DFT results

Within PBEsol, an isolated sheet of S2 Se2 Sn1 Ti1 is found to have a computed band gap of 0.0 eV.
Within SevenNet-l3i5 (machine-learned potential), a neutral Mg vacancy in MgCdSn2O6 (R3) (40-atom cell, from the pure elements) is found to have a defect formation energy of 7.8 eV.
cubic BSb was studied in r²SCAN+D3(BJ), where its volume equals 18 Å³ per atom.
A neutral V_Se center (site 3 of 6) in Hg1 Se6 Zn5 (Pm, monoclinic) (24-atom supercell, referenced to the pure elements) was studied in PBEsol, where its defect formation energy equals 3.7 eV.
An isolated sheet of I1 O1 Y1 was studied in PBEsol, where its ionization potential equals 6.3 eV.
Within PBE, Ge4 Sc1 V1 (1 1 0) (F222, orthorhombic) (thickness t = 6.6 Å) is found to have a work function of 4.4 eV.
In2B2As3P (Fmm2) was studied in PBE, where its energy of formation equals 0.2 eV per atom.
Fe1 Mn1 Ni1 (112̄0) (P3m1, trigonal) (thickness t = 4.9 Å) was studied in PBEsol (remark: doubtful), where its mean distance to the nearest neighbour equals 2.282 Å, its distance between the film's outermost nuclei equals 3.491 Å and its shortest distance between two atoms equals 2.249 Å.
Within rev-vdW-DF2, a sheet of Hf3SSe5 (R3) (1 layer) is found to have a computed band gap of 0.6 eV.
Within PBE, C3 Ta2 Ti1 (101̄0) (P3̄m1, trigonal) (thickness t = 10.9 Å) is found to have a surface energy of 3.7 J/m².
A neutral Te_Se center (site 3 of 3) in Mo1 Se3 Te1 W1 (P3m1, trigonal) (24-atom supercell, referenced to the pure elements) was studied in r²SCAN+rVV10 (remark: doubtful: it includes the strain energy of another functional's geometry), where its defect formation energy equals 0.9 eV.
Within PBE, Mn2FeCoPd2Ni10 (I4/mmm) (remark: doubtful: it includes the strain energy of another functional's geometry) is found to have an energy of mixing from MnFePdNi5 and MnCoPdNi5 in the P4/mmm structure of 0.637 meV/atom.
Within LDA, the (001) surface of Pt2Ni3Cu (P2/m) (6.2 Å film) is found to have a mean distance to the nearest neighbour of 2.491 Å, a distance between the film's outermost nuclei of 4.087 Å and a shortest distance between two atoms of 2.473 Å.
Pb1 Zn1 (1 1 0) (Pm3̄m, cubic) (thickness t = 7.8 Å) was studied in PBE, where its surface energy equals 0.3 J/m².
RuPtNi4Si6 (I-42m) was studied in PBEsol, where its density of states within about 0.4 eV of the Fermi level equals 0.488 states/eV per atom.
F3 Mg1 Na1 (0 0 1) (Pnma, orthorhombic) (thickness t = 8.0 Å) was studied in HSE06@PBE, where its computed band gap equals 8.0 eV.
Within PBE+D3(BJ), an isolated sheet of As1 I1 Rh1 (P3m1, trigonal) (1L) is found to have a density of states within about 0.2 eV of the Fermi level of 0.697 states/eV per atom.
B2 CoAl (1 1 0) (Pm3̄m, cubic) (thickness t = 10.1 Å) was studied in WC, where its density of states within about 0.2 eV of the Fermi level equals 0.593 states/eV per atom.
Within r2SCAN, a neutral V_O center (site 1 of 5) in Mg1 O5 Zn4 (R3m, rhombohedral) (30-atom supercell, referenced to the pure elements) is found to have a defect formation energy of 4.7 eV.
Within revPBE, a (110)-oriented slab of O1 Zn1 (around 10 Å in thickness) is found to have a computed band gap of 1.2 eV.
Mn substituting for Mo in MoAlB (C2/c) (1 in 10) was studied in r2SCAN, where its lattice constant a equals 3.205 Å, its lattice constant b equals 13.94 Å, its lattice constant c equals 3.089 Å, its mean distance from the doped site to its 6 nearest neighbours equals 2.319 Å and its change in volume per atom equals -0.581 %.
Within GFN1-xTB (tight binding), Br1 Cl1 Cu2 (P4̄m2, tetragonal) is found to have a bulk modulus of 55 GPa.
CuAu-ordered AlGaAs₂ (P4̄m2, tetragonal) was studied in PBE, where its energy of mixing from AlAs and GaAs in the F-43m structure equals 3.616 meV/atom.
Within r2SCAN, a Cu_Mg center in parascandolaite (KMgF₃) (doped with 25% copper) is found to have a computed widest gap near the Fermi level of 4.888 eV and a computed gap between filled and empty levels of 0.000 eV.
Ge3 Ni1 Pd1 Pt4 (Pm, monoclinic) was studied in PBE, where its volume equals 15 Å³ per atom.
Within PBE, Hf1 O4 Ti1 (0 0 1) (P2₁, monoclinic) (thickness t = 5.0 Å) is found to have an electron affinity of 2.0 eV.
Within PBEsol, a Sb_As center (site 2 of 3) in As3 Ga5 P2 (R3m, rhombohedral) (1 out of 12) is found to have a lattice constant a of 3.957 Å, a lattice constant c of 48.41 Å, a mean distance from the doped site to its 4 nearest neighbours of 2.555 Å and a change in volume per atom of 1.267 %.
When bulk Tc (P63/mmc) is measured, the band gap is 0 eV (a metal, no gap). hcp Tc (0001) (thickness t = 17.6 Å) was studied in PBE, where its computed band gap equals 0.0 eV.
A Zn_In center (site 2 of 3) in As1 Ga1 In3 P3 (Cm, monoclinic) (1 out of 12) was studied in PET-OMAD-S+D3(BJ) (machine-learned potential), where its substitution energy equals 0.3 eV.
An Al_Pd center in face-centered cubic Pd (1 out of 27) was studied in PBEsol, where its density of states within about 0.4 eV of the Fermi level equals 1.480 states/eV per atom.
Within vdW-DF2, a neutral v_O center (site 2 of 3) in O6 V2 Zn1 (C2, monoclinic) (periodic cell with 36 atoms) is found to have a net spin moment of the cell of 2 μB and a largest spin moment on one atom of 0.926 μB.
Within PBE, a neutral Brᵢ center in Br2 F8 K1 Na1 (I422, tetragonal) (periodic cell with 24 atoms) is found to have a computed widest gap near the Fermi level of 1.791 eV and a computed gap between filled and empty levels of 0.591 eV.